Q: What does r²SCANh give for TiGe2O6 (P-31m) (constrained to the ZrGe2O6 lattice)?
A: The theoretical Eg is 3.14 eV.

Task: estimate the HSE result for SnMgSSe (P-4m2).
Answer: theoretical Eg 0.98 eV

Q: What does AM05 give for SrIrRhO6 (P312)?
A: The theoretical Eg is 0.00 eV.

Q: What does N12 give for CsRbPdF4 (Pmmm)?
A: The theoretical Eg is 1.77 eV.

Q: What does SOGGA11-X give for KIrS2 (R3m)?
A: The theoretical Eg is 4.39 eV.

Q: What does DFT-LDA give for VTiSiGe3 (C2)?
A: The theoretical Eg is 0.00 eV.

Q: What does HISS give for AlB2 (P6/mmm) (+1% axial strain along [0001] at fixed cross-section)?
A: The theoretical Eg is 0.00 eV.

Task: estimate the HISS result for CaFeOS (P21) ((100)-plane biaxial strain: -2.4%).
Answer: theoretical Eg 4.13 eV
When unstrained CaFeOS (polar hexagonal layered, CaZnOS type, P63mc) is measured, the band gap is 1.43 eV (powder, diffuse reflectance UV-visible spectroscopy).

Q: What does HSE06+D3(BJ) give for V3MoS5Se3 (P3m1) (constrained to the W3MoS5Se3 lattice)?
A: The theoretical Eg is 0.00 eV.

Task: estimate the HISS result for BaScAl (P4/nmm) (constrained to the BaScSn lattice).
Answer: theoretical Eg 0.00 eV

Q: What does r²SCANh give for CaMgVI6 (P312) (-1% biaxial strain in the (0001) plane)?
A: The theoretical Eg is 3.58 eV.

Task: estimate the LAK result for Pb3S4 (Pbam).
Answer: theoretical Eg 0.17 eV